Simulation summary

When cubic Fe1 La1 Sc3 [No. 221] is calculated with r²SCAN, the cell volume per atom is 25 Å³ per atom.
When Cu3FeO6 [Cmmm] is calculated with r²SCAN+U, the cell volume per atom is 10 Å³ per atom.
We ran r²SCAN+rVV10 on monoclinic Ba6 Br3 H1 Pd2 [No. 12] and found that its cell volume per atom is 35 Å³ per atom.
When monoclinic Al1 In3 Sr6 [No. 11] is calculated with r²SCAN, the cell volume per atom is 36 Å³ per atom.
We ran r²SCAN+rVV10 on Cs4Au2BiP [Amm2] and found that its cell volume per atom is 38 Å³ per atom.
When YMgFe [Cmcm] is calculated with r²SCAN, the cell volume per atom is 22 Å³ per atom.
We ran r²SCAN on tetragonal B2 Fe1 Mg2 Ni5 [No. 127] and found that its cell volume per atom is 11 Å³ per atom.
When rhombohedral K3 Na3 Nb8 O35 P5 [No. 155] is calculated with r²SCAN, the cell volume per atom is 13 Å³ per atom. Experimentally, K3 Na3 Nb8 O35 P5 (R32) has a volume of 12.97 Å³/atom (diffraction).